Computed values

When CoPt2Fe (R-3m, rhombohedral) is calculated with EAM (force field), the VRH shear modulus G is 58.01 GPa, the Young's modulus (Voigt–Reuss–Hill average) is 159.8 GPa, the elastic constant C11 is 329.2 GPa, the elastic constant C12 is 182.6 GPa, the elastic constant C13 is 152.4 GPa and the elastic constant C33 is 323.9 GPa.
We ran DFT-PBEsol on B3 AlAs and found that its VRH shear modulus G is 39.51 GPa, its Young's modulus (Voigt–Reuss–Hill average) is 100.2 GPa, its energy relative to wurtzite is -4.81 meV atom⁻¹, its Poisson's ratio from the Hill-averaged bulk and shear moduli is 0.269 and its estimated Vickers hardness (empirical correlation) is 5.965 GPa. When it is measured, the shear modulus is 42.4 GPa, the Young's modulus is 116 GPa, the Poisson's ratio is 0.27 and the microindentation hardness is 5 GPa (sphalerite, 50 g load).
When zinc blende InBi is calculated with SevenNet-0 (machine-learned potential), the VRH shear modulus G is 10.34 GPa and the Young's modulus (Voigt–Reuss–Hill average) is 28.06 GPa.
We ran SevenNet-l3i5 (machine-learned potential) on Mg2PtZn (P4/mmm, tetragonal) (remark: doubtful: it relaxed to a cell whose proportions differ from the given one's by over 8%) and found that its VRH shear modulus G is 13.80 GPa, its Young's modulus (Voigt–Reuss–Hill average) is 39.28 GPa, its elastic constant C11 is 100.4 GPa, its elastic constant C12 is 98.08 GPa, its elastic constant C13 is 79.39 GPa and its elastic constant C33 is 81.71 GPa.
We ran r2SCAN+D3(BJ) on ZnSe (P4/nmm, tetragonal) and found that its VRH shear modulus G is 19.24 GPa, its Young's modulus (Voigt–Reuss–Hill average) is 46.80 GPa, its energy relative to wurtzite is 194.3 meV atom⁻¹ and its Poisson's ratio from the Hill-averaged bulk and shear moduli is 0.216. Measurements on ZnSe (F-43m) find a shear modulus of 28.9 GPa (polycrystal, ultrasonic pulse-echo overlap) and a Poisson's ratio of 0.28 (polycrystal, CVD). Measurements on ZnSe (zinc blende, F-43m) find a Young's modulus of 67.3 GPa.
We ran SevenNet-0 (machine-learned potential) on Ag2ZnSiS4 (I-42m, tetragonal) and found that its VRH shear modulus G is 14.28 GPa, its Young's modulus (Voigt–Reuss–Hill average) is 39.19 GPa, its elastic constant C11 is 61.81 GPa, its elastic constant C12 is 43.71 GPa, its elastic constant C13 is 44.30 GPa and its elastic constant C33 is 72.77 GPa.
We ran SevenNet-l3i5 (machine-learned potential) on Pd3Ga2Sn2 (Cm) and found that its VRH shear modulus G is 15.67 GPa, its Young's modulus (Voigt–Reuss–Hill average) is 44.29 GPa, its Poisson's ratio from the Hill-averaged bulk and shear moduli is 0.413, its aggregate compressional wave velocity V_P is 3.533 km s⁻¹, its speed of sound (shear waves, polycrystal) is 1.357 km s⁻¹ and its θ_D from the mean sound velocity is 170.5 K.
When HfZrS4 (P-3m1, trigonal) is calculated with PET-OMat-S+D3(BJ) (machine-learned potential), the VRH shear modulus G is 28.39 GPa, the Young's modulus (Voigt–Reuss–Hill average) is 69.36 GPa, the elastic constant C11 is 131.3 GPa, the elastic constant C12 is 28.93 GPa, the elastic constant C13 is 10.43 GPa and the elastic constant C33 is 53.18 GPa.
We ran PET-MAD-S 1.6+D3(BJ) (machine-learned potential) on MoAsBr (R3m, rhombohedral) and found that its VRH shear modulus G is 26.13 GPa, its Young's modulus (Voigt–Reuss–Hill average) is 68.14 GPa, its elastic constant C11 is 167.0 GPa, its elastic constant C12 is 50.69 GPa, its elastic constant C13 is 21.71 GPa and its elastic constant C33 is 64.83 GPa.
We ran SevenNet-0 (machine-learned potential) on CaCl2 (Fm-3m, cubic) and found that its VRH shear modulus G is 10.39 GPa, its Young's modulus (Voigt–Reuss–Hill average) is 28.56 GPa, its elastic constant C11 is 87.72 GPa, its elastic constant C12 is 12.79 GPa, its elastic constant C44 is 2.65 GPa and its Poisson's ratio from the Hill-averaged bulk and shear moduli is 0.374.
When Pt6Ge2Si (P-6, hexagonal) is calculated with MACE-MPA-0 (machine-learned potential), the VRH shear modulus G is 21.52 GPa, the Young's modulus (Voigt–Reuss–Hill average) is 62.22 GPa, the elastic constant C11 is 220.2 GPa, the elastic constant C12 is 201.5 GPa, the elastic constant C13 is 168.1 GPa and the elastic constant C33 is 208.3 GPa.
We ran DFT-PBE on rock salt PbSe and found that its VRH shear modulus G is 28.47 GPa, its Young's modulus (Voigt–Reuss–Hill average) is 71.08 GPa, its elastic constant C11 is 117.2 GPa, its elastic constant C12 is 12.00 GPa, its elastic constant C44 is 18.40 GPa and its Poisson's ratio from the Hill-averaged bulk and shear moduli is 0.248. When it is measured, the shear modulus is 26.2 GPa (isotropic average of measured elastic constants), the Young's modulus is 66.9 GPa (clausthalite), the C11 is 124 GPa (cubic), the C12 is 19.3 GPa (300 K), the C44 is 15.9 GPa (rock salt, 298 K) and the Poisson's ratio is 0.27 (polycrystal).
We ran PET-OMAD-S+D3(BJ) (machine-learned potential) on KLiZrS3 (Cmcm, orthorhombic) and found that its VRH shear modulus G is 30.61 GPa, its Young's modulus (Voigt–Reuss–Hill average) is 74.17 GPa, its Poisson's ratio from the Hill-averaged bulk and shear moduli is 0.212, its aggregate compressional wave velocity V_P is 5.080 km s⁻¹, its speed of sound (shear waves, polycrystal) is 3.072 km s⁻¹ and its θ_D from the mean sound velocity is 373.0 K.
When ScGaN2 (P3m1, trigonal) is calculated with DFT-PBE, the VRH shear modulus G is 58.50 GPa, the Young's modulus (Voigt–Reuss–Hill average) is 154.8 GPa, the elastic constant C11 is 242.9 GPa, the elastic constant C12 is 106.5 GPa and the elastic constant C13 is 105.6 GPa.
When ScGaO3 (R-3, rhombohedral) is calculated with SevenNet-0 (machine-learned potential), the VRH shear modulus G is 73.10 GPa, the Young's modulus (Voigt–Reuss–Hill average) is 194.3 GPa, the elastic constant C11 is 308.2 GPa, the elastic constant C12 is 157.7 GPa, the elastic constant C13 is 127.4 GPa and the elastic constant C33 is 275.8 GPa.
When ZnTe (F-43m, cubic) is calculated with PET-MAD-S 1.6 (machine-learned potential), the VRH shear modulus G is 24.28 GPa, the Young's modulus (Voigt–Reuss–Hill average) is 62.21 GPa, the elastic constant C11 is 68.46 GPa, the elastic constant C12 is 36.87 GPa, the elastic constant C44 is 32.38 GPa and the Poisson's ratio from the Hill-averaged bulk and shear moduli is 0.281. As measured, it has a shear modulus of 23.5 GPa, a Young's modulus of 60 GPa (polycrystal, 298 K), a C11 of 71.34 GPa (cubic, single crystal, 298 K), a C12 of 40.7 GPa (cubic), a C44 of 31.2 GPa (cubic) and a Poisson's ratio of 0.3 (isotropic average of measured elastic constants).